Crystal & Space group & System & Theory & Remark & Result & experimental value \\
\hline
wurtzite InN & P63mc & (10-10) surface, 9.2 Å film & GGA-PBEsol & - & average nearest-neighbour interatomic distance 2.094 Å; vertical distance between the film's topmost and bottommost nuclei 7.188 Å; shortest interatomic contact 2.041 Å & - \\
cubic Ag₂O & - & - & GGA-PBE & - & volume 18.6 Å^3/atom & volume = 17.98 Å³/atom (diffraction) \\
ScGa₂AlO₆ & No. 146 & Cd(Ga) (site 2 of 2), 1/8 substitution & PET-OMat-S (machine-learned potential) & - & substitutional energy 3.42 eV & - \\
tetragonal CsAuCl3 perovskite & I4/mmm & neutral Cl interstitial, 30-atom cell, from the pure elements & r²SCAN & doubtful: it includes the strain energy of another functional's geometry & formation energy 1.00 eV & - \\
LiMnNbO₄ & No. 95 & Li(Mn)⁰, 28 atoms per supercell, pure elements as reference & r²SCAN & doubtful: it includes the strain energy of another functional's geometry & formation energy -0.06 eV & - \\
Al₃B₂P₅ & No. 44 & (100) surface, slab thickness = 7.2 Å & GGA-PBE & - & calculated min. direct gap 1.070 eV & - \\
2H-AgCoO₂ & No. 194 & (112̄0) surface, slab thickness = 7.1 Å & GGA-PBEsol & - & average nearest-neighbour interatomic distance 1.905 Å; vertical distance between the film's topmost and bottommost nuclei 5.591 Å; shortest interatomic contact 1.818 Å & - \\
monoclinic HfO₂ & - & (001) surface, slab thickness = 5.2 Å & GGA-PBE & - & calculated Eg 4.27 eV & bulk HfO2 (monoclinic, P21/c): band gap = 5.7 eV \\
Hf₄CN & No. 65 & (010) surface, slab thickness = 7.6 Å & GGA-PBEsol & - & electronic density of states near the Fermi level (within about 0.2 eV) 0.825 states/eV per atom & - \\
ordered Ge₀.₅Si₀.₅O₂ & No. 14 & (001) surface, slab thickness = 9.4 Å & HSE06@PBE & - & calculated Eg 4.49 eV & - \\
Ni₂AuSn & No. 63 & - & GGA-PBE & - & electronic density of states near the Fermi level (within about 0.2 eV) 0.529 states/eV per atom & - \\
α-V₂O₅ & - & (010) surface, slab thickness = 5.8 Å & PBE+U & doubtful: it includes the strain energy of another functional's geometry & specific surface energy 0.50 J/m² & - \\
L12 FeNi₃ & No. 221 & - & GGA-PBEsol & - & a-axis lattice constant 3.488 Å; theoretical density 9.074 g/cc; average nearest-neighbour interatomic distance 2.466 Å; shortest interatomic contact 2.466 Å & a = 3.55 Å (cP4) \\
BiSbSeTe₂ & No. 8 & (010) surface, slab thickness = 4.2 Å & LAK & - & valence band maximum below the vacuum level 4.93 eV & - \\
ordered In₀.₅Ga₀.₅As₀.₅Sb₀.₅ & No. 160 & Ga(Sb)⁰, 28-site supercell & GGA-PBEsol & - & average outward displacement of the defect's nearest neighbors -0.168 Å; largest displacement of a host atom 0.176 Å & - \\
Sn₃H & - & sheet, Br-terminated in place of the outermost H & HSE06+D3(BJ) & - & WF 6.02 eV & - \\